Simulation summary

Boltzmann equation in r2SCAN run on BaBe3O4 in P-62c, temperature: 300, grain: 20 finished: mean κ_lat at T = 300 K obtained by solving the phonon Boltzmann equation with r2SCAN force constants = 16.29 W m⁻¹ K⁻¹, lowest directional κ_L at 300 K (r2SCAN, phonon BTE) = 13.27 W m⁻¹ K⁻¹, max-to-min anisotropy ratio of the phonon thermal conductivity at 300 K from r²SCAN BTE calculations = 1.34, average phonon linewidth-to-frequency ratio at 300 K from the Boltzmann transport equation with r2SCAN = 1.07 %, Wigner coherence term as a fraction of the total lattice thermal conductivity at 300 K (r2SCAN, Boltzmann transport) = 2.67 %, isotropically averaged lattice contribution to the thermal conductivity for a crystallite size of 20 nm at 300 K (DFT, r2SCAN) = 6.3 W m⁻¹ K⁻¹
r2SCAN+rVV10 run on Mg2S3Zr in P-3m1 finished: reflectance contrast between polarisations at 1550 nm = 70 points
HSE06 hybrid DFT run on MgNb2O4 in Pbcn finished: computed minimum direct band gap = 2.36 eV
r2SCAN meta-GGA run on Ba4PdSb2 in I-42d finished: rigidity modulus = 15 GPa, tensile modulus = 37 GPa
r2SCAN+rVV10 run on Bi3Sb6Sn in R3m finished: E_f = 0.0 eV per atom
r2SCAN meta-GGA run on C2NiPr in Amm2 finished: rigidity modulus = 91 GPa, tensile modulus = 228 GPa
Boltzmann equation in PET-MAD, on a structure that the potential relaxed and DFT didn't run on Ca2SiO4 in Pna21, temperature: 300 finished: MLIP-BTE ⟨κ_lat⟩ at 300 K = 1.87 W m⁻¹ K⁻¹, κ_L,avg (300 K, isotopically pure, BTE, MLIP) = 1.88 W m⁻¹ K⁻¹, avg. phonon linewidth/frequency (300 K, BTE, ML potential) = 3.00 %, coherence (tunnelling) conductivity normalised to total κ_L at 300 K (BTE, MLIP force constants) = 45.00 %, τ_4ph⁻¹/τ_tot⁻¹ for heat-carrying phonons at T = 300 K (machine-learned potential, Boltzmann equation) = 7.0 %, phonon MFP at 50% of cumulative κ_L at 300 K from the Boltzmann transport equation with an MLIP = 9.6 nm
r2SCAN+rVV10 run on Be3MgTe4 in P21 finished: magnetization M = 0.0 μB/atom
Boltzmann equation in r2SCAN, with Cu's mass set to 16 run on Cu3TaTe4 in Fmm2, temperature: 300, mass of: Cu, mass: 16.0 finished: wave-like tunneling fraction of the lattice thermal conductivity at 300 K from the Boltzmann transport equation in r2SCAN with the mass of one element altered = 1.25 %, 4-phonon to total scattering rate ratio τ_4ph⁻¹/τ_tot⁻¹ for heat-carrying modes with one element's mass rescaled (phonon BTE, r2SCAN, 300 K) = 13.5 %, phonon MFP at 50% κ_L accumulation at 300 K from the r2SCAN BTE with the atomic mass of one element modified = 84.6 nm, κ_L along a at 300 K (BTE, r2SCAN, one element's mass modified) = 4.15 W m⁻¹ K⁻¹, b-axis lattice thermal conductivity at 300 K (BTE, r2SCAN) with the atomic mass of one element changed = 4.41 W m⁻¹ K⁻¹, r²SCAN Boltzmann transport lattice thermal conductivity κ_lat along c at 300 K with an artificial mass for one element = 2.44 W m⁻¹ K⁻¹
r2SCAN+rVV10 run on PtRb2Se2 in Immm, (130) slab finished: γ_surf = 0.5 J/m2
r2SCAN meta-GGA run on FeNi2 in P4/mmm finished: maximum local magnetic moment = 3.16 Bohr magnetons, magnetisation μ_0M = 1.57 T, magnitude of the spin polarisation P at the Fermi energy = 48 %, E(lowest non-FM order) − E(FM) = 41 meV per magnetic atom [experimental value: FeNi2 (alloy, Fm-3m): saturation moment per atom 1.444 μB (2 K, SQUID)]
PBE0 run on Br3F13Sr2 in P-1 finished: total (electronic + ionic) dielectric constant = 6